DFT results

PBEsol run on LaInF6 (Fm-3m), -1% biaxial strain in the (001) plane finished: static dielectric constant κ = 7
vdW-DF3-opt2 run on AgTlSe (Pnma), -2.4% biaxial strain in the (010) plane finished: computed Eg^dir = 0.544 eV
r²SCAN run on ordered CoGa0.5Al0.5 (Fm-3m) finished: e-ph coupling constant = 0.075, electronic mean free path ℓ at 300 K = 52.75 nm
PET-OMAD-S (machine-learned potential) run on Heusler HfPd2Al finished: enthalpy of formation = -0.8 eV atom⁻¹
r²SCAN run on Sc2AlN3 (P-3m1), under biaxial strain of -1.5% in the (0001) plane finished: out-of-plane strain normal to (0001) = 0.558 %
r²SCAN run on Ba4PBiO (I4mm) (remark: without LO-TO splitting) finished: highest optical phonon frequency at Γ = 281 cm⁻¹
r²SCAN run on HfPt2Ag (I4/mmm) finished: length of lattice vector a = 4.099 angstrom, c-axis lattice parameter = 7.890 angstrom, mass density = 16.95 g/cm³, mean nearest-neighbour (NN) spacing = 2.844 angstrom
r²SCAN run on Mo2Ru3 (I4/mmm), keeping the V2Ru3 lattice finished: N(E) within ~0.2 eV of EF = 1.075 states/eV per atom, directionally averaged bare plasma frequency = 4.579 eV, bare in-plane plasma frequency ωp,ab = 5.096 eV, c-axis Drude plasma frequency = 3.312 eV, mean ρ0 × λ over crystal directions = 8.404 10⁻¹⁶ Ω m², ab-plane ρ × λ = 6.865 10⁻¹⁶ Ω m²
revPBE0 run on ordered Cd0.25Zn0.75S0.75Te0.25 (Cm) finished: volume per atom = 24 Å³/atom
MACE-MPA-0 (machine-learned potential) run on Mg2Y6Ga3Si (I4mm), under biaxial strain of -0.8% in the (001) plane (remark: without LO-TO splitting) finished: highest optical phonon frequency at Γ = 211 cm⁻¹
r²SCAN+SOC run on Mo3Rh (Immm) finished: enthalpy of formation = 0.1 eV atom⁻¹
HSE06 run on MgScRuCu (F-43m) (remark: without LO-TO splitting) finished: highest optical phonon frequency at Γ = 296 cm⁻¹
r²SCAN run on HgTe (F-43m), under 2 GPa pressure (remark: without LO-TO splitting) finished: highest optical phonon frequency at Γ = 112 cm⁻¹ [lab value: HgTe (zinc blende, F-43m): highest zone-centre phonon = 116 cm⁻¹ (film, 1.5 K, resonant Raman scattering)]
PET-OMAD-S (machine-learned potential) run on CaHfN2 (I41/amd) finished: volume per atom = 13 Å³/atom
r²SCAN-L run on ordered Sn0.25Si0.75 (Cm), under biaxial strain of +1.5% in the (001) plane finished: computed Eg^dir = 0.758 eV
HSE06 run on Cu3TaSSe3 (R3m) (remark: doubtful: it includes the strain energy of another functional's geometry) finished: enthalpy of formation = -0.7 eV atom⁻¹
r²SCAN run on rock salt TiC, uniaxial [110] strain of +1.5% finished: mass density = 4.864 g/cm³, mean nearest-neighbour (NN) spacing = 2.158 angstrom, minimum first-shell coordination distance d_min of Ti = 2.158 angstrom, first-shell Ti bond distance (max.) = 2.177 angstrom, avg. transverse strain εT = -0.313 % [lab value: unstrained TiC (cubic, Fm-3m): density = 4.9 g/cm³]
r²SCAN+rVV10 run on orthorhombic NiSi (Pnma), uniaxial ε_[001] = -3%, ε⊥ = 0 finished: N(E) within ~0.2 eV of EF = 0.227 states/eV per atom, E_strain = 8.830 meV per atom, uniaxial stress (+ tensile, − compressive) = -8.325 GPa
r²SCAN+D3(BJ) run on Sr3Sc2Ag2O5Se2 (I4/mmm) (remark: without LO-TO splitting) finished: highest optical phonon frequency at Γ = 765 cm⁻¹
PBEsol run on Rb2LiIrI6 (P-3m1) finished: computed Eg^dir = 1.481 eV
r²SCAN-L run on ordered Cd0.75Hg0.25SbAs (R3m), under biaxial strain of +4.5% in the (0001) plane (remark: doubtful) finished: E_strain = 17.17 meV per atom
HSE06 run on Ag2ZnSiS4 (I-4), -0.8% uniaxial strain along [110] finished: computed Eg^dir = 2.960 eV, E_strain = 0.269 meV per atom, uniaxial stress (+ tensile, − compressive) = -0.509 GPa [lab value: unstrained Ag2ZnSiS4 (monoclinic, Pc): band gap = 3.28 eV (direct)]
r²SCAN run on TiW2NbC2 (Pm) finished: volume per atom = 13 Å³/atom
r²SCAN+SOC run on SrLa2SnO6 (R-3) finished: volume per atom = 16 Å³/atom